According to HSE06, a sheet of Bi2Te3 has a calculated band gap of 1.40 eV.
According to PBEsol, intermetallic Pd2LiBi [Pm-3m] has a calculated band gap of 0.00 eV.
Experiment gives unstrained CdS (P63mc) a band gap of 2.42 eV. According to PBE0@PBE, greenockite (CdS) (under biaxial strain of +2.4% in the (0001) plane) has a calculated band gap of 2.74 eV.
At the PBEsol+SOC level, TaNbRu2 [P4/mmm] (+1.5% biaxial strain in the (001) plane) shows a calculated band gap of 0.00 eV.
At the PBE level, KBiSn2O6 [C2/m] shows a calculated band gap of 1.89 eV.
According to PBE, a sheet of WSeTe (strained +4.5% along both in-plane axes) has a calculated band gap of 0.70 eV.
At the GW (G0W0 from PBE) level, Ge2SbAsTe5 [P3m1] (remark: doubtful: the step to a band edge, which was taken from another method's bands, may not hold here) shows a calculated band gap of 0.21 eV.
According to HSE06@PBE, Ba3P6N8O6 [P-3] (+3% [1-100]/[11-20] shear strain) has a calculated band gap of 6.00 eV.